First-principles data

At the BEEF-vdW level, Fe2PbTi (space group No. 225) (remark: without LO-TO splitting) shows a maximum zone-center phonon frequency (no LO-TO splitting) of 237 cm^-1.
Experimentally, unstrained KNbO3 (orthorhombic perovskite, Amm2) has a highest zone-centre phonon of 602 cm⁻¹ (ceramic, 300 K, Raman scattering). At the r2SCAN level, KNbO3 (space group Amm2) (+3.38% shear strain between [001] and [100]) (remark: without LO-TO splitting) shows a maximum zone-center phonon frequency (no LO-TO splitting) of 612 cm^-1.
According to r2SCAN+D3(BJ), AsSSi (space group No. 2) (under uniaxial strain of +1.2% in the [100] direction) (remark: without LO-TO splitting) has a maximum zone-center phonon frequency (no LO-TO splitting) of 543 cm^-1.
At the MACE-MPA-0 (machine-learned potential) level, Cu3S4Ti (space group No. 215) (remark: without LO-TO splitting) shows a maximum zone-center phonon frequency (no LO-TO splitting) of 412 cm^-1.
According to EAM (force field), Ta2TiW2 (space group No. 107) (remark: without LO-TO splitting) has a maximum zone-center phonon frequency (no LO-TO splitting) of 249 cm^-1.
At the PBEsol level, AcCuOTe (space group P4/nmm) (+2% biaxial strain in the (001) plane) (remark: without LO-TO splitting) shows a maximum zone-center phonon frequency (no LO-TO splitting) of 381 cm^-1.
At the PBEsol level, Ba2CuNiO4 (space group No. 12) (-2% (001) biaxial strain) (remark: without LO-TO splitting) shows a maximum zone-center phonon frequency (no LO-TO splitting) of 574 cm^-1.
At the HSE06 level, Zr2InN (space group P63/mmc) (remark: without LO-TO splitting) shows a maximum zone-center phonon frequency (no LO-TO splitting) of 529 cm^-1.
As measured, unstrained CSi (3C (zinc blende), F-43m) has a highest zone-centre phonon of 797.5 cm⁻¹ (292 K, FTIR reflectance). According to PBEsol, 3C-CSi (space group No. 216) (+1.5% (111) biaxial strain) (remark: without LO-TO splitting) has a maximum zone-center phonon frequency (no LO-TO splitting) of 778 cm^-1.
According to r2SCAN, FH3Tl4 (space group No. 139) (fixed K4H3F cell) (remark: without LO-TO splitting) has a maximum zone-center phonon frequency (no LO-TO splitting) of 424 cm^-1.
At the PBEsol level, F6InNa2Tl (space group No. 146) (remark: without LO-TO splitting) shows a maximum zone-center phonon frequency (no LO-TO splitting) of 456 cm^-1.
At the r2SCAN level, Mn3NZn antiperovskite (remark: without LO-TO splitting) shows a maximum zone-center phonon frequency (no LO-TO splitting) of 648 cm^-1.
According to PBEsol, ordered Cd0.4Zn0.6S0.4Te0.6 (space group No. 160) (under an applied pressure of 1.5 GPa) (remark: without LO-TO splitting) has a maximum zone-center phonon frequency (no LO-TO splitting) of 321 cm^-1.
According to PBEsol, ordered In0.25Al0.75As0.25Sb0.75 (space group No. 38) (remark: without LO-TO splitting) has a maximum zone-center phonon frequency (no LO-TO splitting) of 337 cm^-1.
At the PBEsol level, BMg2N3Zn (space group No. 194) (remark: without LO-TO splitting) shows a maximum zone-center phonon frequency (no LO-TO splitting) of 1835 cm^-1.
At the HSE03 level, CdCuOS (space group P4/nmm) (+1.5% biaxial strain in the (100) plane) (remark: without LO-TO splitting) shows a maximum zone-center phonon frequency (no LO-TO splitting) of 632 cm^-1.
According to PET-OMAD-S (machine-learned potential), CdZn3S3Se (space group P3m1) (remark: without LO-TO splitting) has a maximum zone-center phonon frequency (no LO-TO splitting) of 334 cm^-1.
At the MACE-MPA-0 (machine-learned potential) level, ordered Mg0.6Zn0.4Se (space group No. 166) (remark: without LO-TO splitting) shows a maximum zone-center phonon frequency (no LO-TO splitting) of 314 cm^-1.
At the AM05 level, CsNO2 (space group No. 44) (remark: without LO-TO splitting) shows a maximum zone-center phonon frequency (no LO-TO splitting) of 1317 cm^-1.
At the SevenNet-0 (machine-learned potential) level, CoFeGaV (space group No. 216) (-1.6% (001) biaxial strain) (remark: without LO-TO splitting) shows a maximum zone-center phonon frequency (no LO-TO splitting) of 211 cm^-1.
According to PET-OMat-S (machine-learned potential), As2BiH3Sr3Zn3 (space group No. 146) (remark: without LO-TO splitting) has a maximum zone-center phonon frequency (no LO-TO splitting) of 1181 cm^-1.
At the PBEsol level, B8CaHfNb2 (space group No. 71) (remark: without LO-TO splitting) shows a maximum zone-center phonon frequency (no LO-TO splitting) of 808 cm^-1.
At the CHGNet 0.3.0+D3(BJ) (machine-learned potential) level, Be2MgS2Se (space group No. 9) (under uniaxial strain of +2.4% in the [001] direction) (remark: without LO-TO splitting) shows a maximum zone-center phonon frequency (no LO-TO splitting) of 492 cm^-1.
At the HSE06 level, C4SiTa2W (space group No. 156) (+0.8% (0001) biaxial strain) (remark: without LO-TO splitting) shows a maximum zone-center phonon frequency (no LO-TO splitting) of 741 cm^-1.
According to r2SCAN, FeV2 (space group No. 164) (under an applied pressure of 5 GPa) (remark: without LO-TO splitting) has a maximum zone-center phonon frequency (no LO-TO splitting) of 329 cm^-1.
According to SevenNet-l3i5 (machine-learned potential), In3Ga2N4As (space group R3m) (remark: without LO-TO splitting) has a maximum zone-center phonon frequency (no LO-TO splitting) of 582 cm^-1.
According to SevenNet-0 (machine-learned potential), BiH2Sr2 (space group No. 139) (fixed Sr2BiF2 cell) (remark: without LO-TO splitting) has a maximum zone-center phonon frequency (no LO-TO splitting) of 964 cm^-1.
According to HSE12, AlPd2Y (space group No. 194) (under an applied pressure of 3 GPa) (remark: without LO-TO splitting) has a maximum zone-center phonon frequency (no LO-TO splitting) of 294 cm^-1.
According to PBEsol, GeZn5 (space group No. 12) (remark: without LO-TO splitting) has a maximum zone-center phonon frequency (no LO-TO splitting) of 195 cm^-1.
Experimentally, unstrained BaO3Ti (Amm2) has a highest zone-centre phonon of 532 cm⁻¹ (Raman scattering). At the PBEsol level, orthorhombic perovskite BaO3Ti (under +4.5% shear between [010] and [001]) (remark: without LO-TO splitting) shows a maximum zone-center phonon frequency (no LO-TO splitting) of 536 cm^-1.
At the r2SCAN level, Al3AsP2 (space group No. 119) (under an applied pressure of 3 GPa) (remark: without LO-TO splitting) shows a maximum zone-center phonon frequency (no LO-TO splitting) of 463 cm^-1.
According to r2SCAN, Ba2O5Tl2 (space group No. 46) (-2.4% (001) biaxial strain) (remark: without LO-TO splitting) has a maximum zone-center phonon frequency (no LO-TO splitting) of 593 cm^-1.